First-principles data

At the PET-OMAD-S+D3(BJ) (machine-learned potential) level, In4AlGaN6 (Pc) (2 + 2 superlattice) shows a modulus of rigidity (Hill average) of 59.47 GPa and an E_VRH of 157.9 GPa.
At the SevenNet-l3i5+D3(BJ) (machine-learned potential) level, Cd2Zn2TeSe2S (R3m) (1 + 1 superlattice) shows a modulus of rigidity (Hill average) of 14.36 GPa, an E_VRH of 39.45 GPa, an elastic constant C11 of 73.65 GPa, an elastic constant C12 of 41.85 GPa, an elastic constant C13 of 37.23 GPa and an elastic constant C33 of 89.76 GPa.
At the EAM (force field) level, PdNiCo (P3m1) shows a modulus of rigidity (Hill average) of 55.82 GPa, an E_VRH of 150.0 GPa, an elastic constant C11 of 254.7 GPa, an elastic constant C12 of 122.7 GPa, an elastic constant C13 of 104.6 GPa and an elastic constant C33 of 268.8 GPa.
According to PBEsol, GaSb has a modulus of rigidity (Hill average) of 30.53 GPa, an E_VRH of 76.24 GPa, an elastic constant C11 of 79.60 GPa, an elastic constant C12 of 36.02 GPa, an elastic constant C44 of 38.27 GPa and a Voigt-Reuss-Hill Poisson ratio ν_VRH of 0.249. As measured, it has a shear modulus of 34.2 GPa (isotropic average of measured elastic constants), a Young's modulus of 76 GPa (cubic, 298 K), a C11 of 88.87 GPa (single crystal, 293 K, ultrasonic), a C12 of 40.4 GPa (single crystal, 298 K, adiabatic), a C44 of 43.16 GPa (298 K, ultrasonic wave velocities) and a Poisson's ratio of 0.3 (sphalerite).
According to MACE-MPA-0 (machine-learned potential), PtAs2 (C2/c) has a modulus of rigidity (Hill average) of 51.80 GPa, an E_VRH of 134.8 GPa, a highest Gamma-point phonon wavenumber of the calculated cell of 269.2 1/cm, a Voigt-Reuss-Hill Poisson ratio ν_VRH of 0.301, a longitudinal acoustic velocity (polycrystalline average) of 4.424 km/s and a shear sound speed (polycrystalline) of 2.362 km/s.
According to SevenNet-l3i5 (machine-learned potential), Ru2SiP (Pmc2_1) has a modulus of rigidity (Hill average) of 62.18 GPa, an E_VRH of 159.2 GPa, a highest Gamma-point phonon wavenumber of the calculated cell of 402.2 1/cm, a Voigt-Reuss-Hill Poisson ratio ν_VRH of 0.280, a longitudinal acoustic velocity (polycrystalline average) of 5.082 km/s and a shear sound speed (polycrystalline) of 2.807 km/s.
According to PET-MAD-S 1.6 (machine-learned potential), Al2Ga2AsP2Sb (Pm) has a modulus of rigidity (Hill average) of 38.62 GPa, an E_VRH of 97.18 GPa, a highest Gamma-point phonon wavenumber of the calculated cell of 426.8 1/cm, a Voigt-Reuss-Hill Poisson ratio ν_VRH of 0.258, a Vickers hardness predicted by an empirical model of 5.831 GPa and a longitudinal acoustic velocity (polycrystalline average) of 5.401 km/s.
At the PET-OMat-S (machine-learned potential) level, SnGeSi4 (I-4m2) (1:1 superlattice) shows a modulus of rigidity (Hill average) of 45.36 GPa, an E_VRH of 111.9 GPa, a highest Gamma-point phonon wavenumber of the calculated cell of 450.1 1/cm, a Voigt-Reuss-Hill Poisson ratio ν_VRH of 0.234, a Vickers hardness predicted by an empirical model of 6.849 GPa and a longitudinal acoustic velocity (polycrystalline average) of 5.999 km/s.
According to PET-MAD-S 1.6 (machine-learned potential), Cd2ZnMgTe4 (P-4m2) (1:1 superlattice) has a modulus of rigidity (Hill average) of 15.26 GPa, an E_VRH of 40.55 GPa, an elastic constant C11 of 63.78 GPa, an elastic constant C12 of 20.47 GPa, an elastic constant C13 of 33.23 GPa and an elastic constant C33 of 53.84 GPa.
According to MACE-MPA-0 (machine-learned potential), GaInAlP3 (Pc) (2:2 superlattice) has a modulus of rigidity (Hill average) of 38.47 GPa and an E_VRH of 99.72 GPa.
According to PET-OMat-S (machine-learned potential), Hf3CN (R-3) has a modulus of rigidity (Hill average) of 109.3 GPa, an E_VRH of 275.8 GPa, an elastic constant C11 of 340.3 GPa, an elastic constant C12 of 127.2 GPa, an elastic constant C13 of 108.6 GPa and an elastic constant C33 of 364.3 GPa.
According to MACE-MPA-0 (machine-learned potential), WFeSi2 (Amm2) has a modulus of rigidity (Hill average) of 60.21 GPa, an E_VRH of 162.1 GPa and a highest Gamma-point phonon wavenumber of the calculated cell of 393.6 1/cm.
According to MACE-MPA-0 (machine-learned potential), AlSc2InO6 (R3) has a modulus of rigidity (Hill average) of 82.39 GPa, an E_VRH of 213.5 GPa, an elastic constant C11 of 304.7 GPa, an elastic constant C12 of 142.7 GPa, an elastic constant C13 of 103.4 GPa and an elastic constant C33 of 269.9 GPa.
At the PET-OMat-S (machine-learned potential) level, Sn2Pd2ZrHf (P-4m2) (1:1 superlattice) shows a modulus of rigidity (Hill average) of 55.01 GPa, an E_VRH of 142.7 GPa, a Voigt-Reuss-Hill Poisson ratio ν_VRH of 0.297, a longitudinal acoustic velocity (polycrystalline average) of 4.545 km/s, a shear sound speed (polycrystalline) of 2.441 km/s and a Debye characteristic temperature from elastic data of 291.4 K.
According to SevenNet-0 (machine-learned potential), Ni2CuFe (P2/m) has a modulus of rigidity (Hill average) of 59.81 GPa, an E_VRH of 161.1 GPa, a highest Gamma-point phonon wavenumber of the calculated cell of 279.3 1/cm, a Voigt-Reuss-Hill Poisson ratio ν_VRH of 0.347, a longitudinal acoustic velocity (polycrystalline average) of 5.399 km/s and a shear sound speed (polycrystalline) of 2.613 km/s.
According to PBEsol, AgNaCl2 (Pmmn) (2:2 superlattice) has a modulus of rigidity (Hill average) of 11.38 GPa, an E_VRH of 30.96 GPa, a Voigt-Reuss-Hill Poisson ratio ν_VRH of 0.360, a longitudinal acoustic velocity (polycrystalline average) of 3.614 km/s, a shear sound speed (polycrystalline) of 1.690 km/s and a Debye characteristic temperature from elastic data of 205.2 K.
At the MACE-MPA-0 (machine-learned potential) level, Pd2GeSi (Pmn21) shows a modulus of rigidity (Hill average) of 48.91 GPa and an E_VRH of 129.7 GPa.
At the PET-MAD-S 1.6 (machine-learned potential) level, Pb2SSe (P3m1) shows a modulus of rigidity (Hill average) of 21.67 GPa, an E_VRH of 51.85 GPa, an elastic constant C11 of 61.41 GPa, an elastic constant C12 of 24.74 GPa, an elastic constant C13 of 13.22 GPa and an elastic constant C33 of 40.39 GPa.
According to PET-OMAD-S (machine-learned potential), Cd2Pb2Se2TeS (Pc) (2:2 superlattice) has a modulus of rigidity (Hill average) of 9.98 GPa, an E_VRH of 27.86 GPa, a Voigt-Reuss-Hill Poisson ratio ν_VRH of 0.396, a longitudinal acoustic velocity (polycrystalline average) of 2.750 km/s, a shear sound speed (polycrystalline) of 1.141 km/s and a Debye characteristic temperature from elastic data of 129.9 K.
According to PET-OMat-S+D3(BJ) (machine-learned potential), MgSrCa2Si2 (P2_1/c) (2:2 superlattice) has a modulus of rigidity (Hill average) of 16.29 GPa, an E_VRH of 42.54 GPa, a Voigt-Reuss-Hill Poisson ratio ν_VRH of 0.305, a longitudinal acoustic velocity (polycrystalline average) of 4.664 km/s, a shear sound speed (polycrystalline) of 2.469 km/s and a Debye characteristic temperature from elastic data of 278.4 K.
According to PET-OMAD-S (machine-learned potential), Si6GeCSn4 (P-4m2) (1:1 superlattice) has a modulus of rigidity (Hill average) of 30.98 GPa and an E_VRH of 81.11 GPa.
At the SevenNet-0 (machine-learned potential) level, Mg4S2TeSe (R3m) (1:1 superlattice) shows a modulus of rigidity (Hill average) of 17.28 GPa, an E_VRH of 45.96 GPa, an elastic constant C11 of 72.23 GPa, an elastic constant C12 of 33.46 GPa, an elastic constant C13 of 28.14 GPa and an elastic constant C33 of 82.00 GPa.
At the MACE-MPA-0 (machine-learned potential) level, CeLaCl6 (P-6) shows a modulus of rigidity (Hill average) of 18.45 GPa, an E_VRH of 47.21 GPa, an elastic constant C11 of 50.90 GPa, an elastic constant C12 of 19.44 GPa, an elastic constant C13 of 30.69 GPa and an elastic constant C33 of 66.84 GPa.
According to PET-OMat-S (machine-learned potential), InTlCu2S4 (I-4) has a modulus of rigidity (Hill average) of 23.52 GPa, an E_VRH of 62.31 GPa, an elastic constant C11 of 77.20 GPa, an elastic constant C12 of 49.72 GPa, an elastic constant C13 of 50.50 GPa and an elastic constant C33 of 76.73 GPa.